Simulation summary

Within DFT (PBEsol), orthorhombic MgCo2O3 (space group Imm2, no. 44) (remark: not the ground state) is found to have a formation energy of -1.31 eV per atom. MoOSe (space group P4/nmm) was studied in DFT (PBEsol), where its volume equals 14.9 Å³ per atom. Within PBE+U, Gd3FeO6 (space group Cmc21) is found to have a largest spin moment on one atom of 6.850 μB. Within HSE06@PBE, a 2D form of InTe is found to have an ionization potential of 5.78 eV. TiTaAlC (space group P-3m1) (P-3m1 order with 17% unlike pairs) was studied in DFT (PBEsol), where its density of states within about 0.4 eV of the Fermi level equals 0.342 states/eV per atom and its energy relative to the P-3m1 order with 0% unlike pairs equals -13.82 meV/atom. orthorhombic Li4Cr2O5 (space group Fddd, no. 70) was studied in r2SCAN meta-GGA, where its largest spin moment on one atom equals 2.750 μB. Within r2SCAN meta-GGA, rhombohedral Sn2GeSi (space group R3m, no. 160) (remark: doubtful: the gap is so narrow that the bands may be crossed or inverted) is found to have a calculated smallest direct gap of 0.144 eV. tetragonal AgMnAs (space group P4/nmm, no. 129) was studied in DFT (PBE), where its volume equals 17.4 Å³ per atom. trigonal PbAs2CSe5 (space group P3m1, no. 156) was studied in GLLB-SC, where its calculated band gap equals 0.27 eV. Within r2SCAN meta-GGA, rhombohedral LaYScAlO6 (space group R3, no. 146) (+1.6% equibiaxial strain in (10-10)) is found to have a volume of 12.0 Å³ per atom. InAlMgO4 (space group R3m) was studied in DFT (PBEsol), where its mean electron effective mass equals 0.30 electron masses. In2B4NSb5 (space group P3m1) was studied in DFT-LDA, where its formation energy equals 0.49 eV per atom. Within DFT (PBEsol), rhombohedral PdNi (space group R-3m, no. 166) (-2% equibiaxial strain in (0001)) is found to have a density of states within about 0.2 eV of the Fermi level of 1.574 states/eV per atom, a mean Fermi velocity of 3.013 10⁵ m/s, a spin polarisation near the Fermi level of -74.16 %, a largest spin moment on one atom of 0.827 μB, an energy relative to the unstrained cell of 13.80 meV/atom and a mean in-plane stress, positive in tension of -8.743 GPa. Within DFT-LDA, orthorhombic Ba2Pt5Pd5 (space group Cmmm, no. 65) ((001)-plane biaxial strain: -2.25%, cell clamped out of plane) is found to have a density of states within about 0.4 eV of the Fermi level of 0.695 states/eV per atom. Within SevenNet-l3i5 (machine-learned potential), monoclinic Cd5ZnS5Se (space group P2, no. 3) is found to have a shear modulus (Hill average) of 16.13 GPa, a Young's modulus (Hill average) of 44.02 GPa, a Poisson's ratio (Hill average) of 0.365, a longitudinal speed of sound in a polycrystal of 4.025 km/s, a transverse speed of sound in a polycrystal of 1.858 km/s and an elastic Debye temperature of 211.2 K. Within DFT (PBE), orthorhombic SiC (space group Imm2, no. 44) (remark: without LO-TO splitting) is found to have a highest zone-center phonon frequency of 902 cm⁻¹. As measured, SiC (3C (zinc blende), F-43m) has a highest zone-centre phonon of 797.5 cm⁻¹ (292 K, FTIR reflectance). Within DFT (PBEsol), rhombohedral Hg2SeTe (space group R3m, no. 160) is found to have a volume of 31.8 Å³ per atom. CsInP2S6 (space group Imm2) was studied in DFT (PBEsol), where its mean electron effective mass equals 0.75 electron masses. Within SevenNet-l3i5 (machine-learned potential), orthorhombic Ga5P4As (space group Imm2, no. 44) is found to have a shear modulus (Hill average) of 37.16 GPa, a Young's modulus (Hill average) of 94.67 GPa, a Poisson's ratio (Hill average) of 0.274, a Vickers hardness (empirical estimate) of 5.611 GPa, a longitudinal speed of sound in a polycrystal of 5.291 km/s and a transverse speed of sound in a polycrystal of 2.953 km/s. trigonal YInN2 (space group P3m1, no. 156) was studied in HSE06 hybrid DFT, where its calculated band gap equals 2.25 eV. hexagonal MgLi3 (space group P63/mmc, no. 194) was studied in DFT (PBE), where its density equals 0.926 g/cm³, its mean distance to the nearest neighbour equals 3.040 Å, its lattice constant a equals 6.108 Å, its lattice constant c equals 5.008 Å and its mean distance from the Li site to its 12 nearest neighbours equals 3.057 Å. tetragonal AlGaB2As4 (space group P-42m, no. 111) (at the lattice parameters of AlGaB2P4) was studied in PBE0@PBE, where its calculated band gap equals 1.59 eV. Within GFN1-xTB (tight binding), hexagonal BN (ε_[11-20] = -2.4%, uniaxial) is found to have a mean electron effective mass of 0.71 electron masses. Within SCAN, Ge3C (space group P3m1) is found to have a density of states within about 0.2 eV of the Fermi level of 0.252 states/eV per atom. tetragonal Ba2ZrSnO6 (space group P4/mmm, no. 123) was studied in WC, where its calculated smallest direct gap equals 3.572 eV. Experimentally, BaZr0.5Sn0.5O3 (alloy, Pm-3m) has a band gap of 4.2 eV (UV-vis diffuse reflectance at room temperature). Within PBE+D4, orthorhombic In2GaSb3 (space group Imm2, no. 44) (ε_[010] = +0.8%, uniaxial) is found to have a calculated band gap of 0.00 eV. Y2ScInN4 (space group P2/m) was studied in r2SCAN meta-GGA, where its elastic Debye temperature equals 596.9 K. rhombohedral Na2Hf3Cl8 (space group R3m, no. 160) was studied in PET-MAD-S 1.6 (machine-learned potential) (remark: without LO-TO splitting), where its highest zone-center phonon frequency equals 288 cm⁻¹. Within DFT (PBEsol), orthorhombic Al4PAs2Sb (space group Pmm2, no. 25) (ε_[100] = +1.6%, uniaxial) is found to have a calculated band gap of 0.68 eV. Within PET-MAD-S 1.6+D3(BJ) (machine-learned potential), tetragonal GaSc4Al2N7 (space group I4mm, no. 107) is found to have a volume of 10.1 Å³ per atom. fluorite-type SiO2 (space group Fm-3m) was studied in PET-MAD-S 1.6+D3(BJ) (machine-learned potential), where its energy relative to the P1 structure equals 1236 meV/atom. BaSrTi2O6 (space group Fm-3m) (+1.5% biaxial strain in the (001) plane, other dimensions held) was studied in DFT (PBEsol), where its mean electron effective mass equals 0.58 electron masses.